Simulation summary

| compound | space group | system | measured | method | remark | theoretical minimum direct band gap [eV] |
|---|---|---|---|---|---|---|
| scheelite-type NaO4I | - | at p = 12 GPa | - | PBE | - | 1.745 |
| Ca3PBi | Pm-3m | - | - | PBEsol | - | 0.158 |
| MgH4ZnO4 | P2/m | - | - | HSE06@PBE | - | 5.195 |
| GaIn3Te2Se2 | P3m1 | (0001) in-plane biaxial strain of +1.6% | - | HSE06@PBE | doubtful: a single step from semilocal orbitals may not be sound here | 0.308 |
| B2Nb2SO7 | Cm | - | - | GW (G₀W₀@PBE) | - | 2.289 |
| GeTiO4 | F-43m | -4.5% biaxial strain in the (001) plane, other dimensions held | - | r2SCAN | - | 5.607 |
| TlCsF3 | Fm-3m | (110) in-plane biaxial strain of -1.6% | - | HSE06@PBE | - | 3.748 |
| AlNaS2 | I4_1/amd | - | - | HSE06@PBE | - | 3.511 |
| Y2TaAsO8 | Cm | -1% biaxial strain in the (100) plane | - | HSE06 | - | 4.881 |
| LaYS3 | P3m1 | - | LaYS3 (P21/m): band gap = 2.0 eV (at an unstated temperature) | PBEsol | - | 2.042 |
| ScAlN2 | P4/mmm | - | - | HSEsol | - | 1.734 |
| cubic perovskite TiSrO3 | - | at p = 12 GPa | TiSrO3 (cubic perovskite, Pm-3m) at ambient pressure: smallest direct gap = 3.75 eV (Γ-Γ) | HSE03 | - | 3.420 |
| ZnCdTe2 | Cm | (001) in-plane biaxial strain of -1.5% | - | HSE06@PBE | - | 1.638 |
| ScBa2NbO6 | P4/mmm | +0.8% biaxial strain in the (001) plane | - | TPSS | - | 0.804 |
| RbK5S6 | Amm2 | (100) plane strained biaxially by -4.5%, remaining dimensions unchanged | - | PBE | - | 1.648 |
| KNa4CuSb2 | R-3m | - | - | HSE03 | - | 1.510 |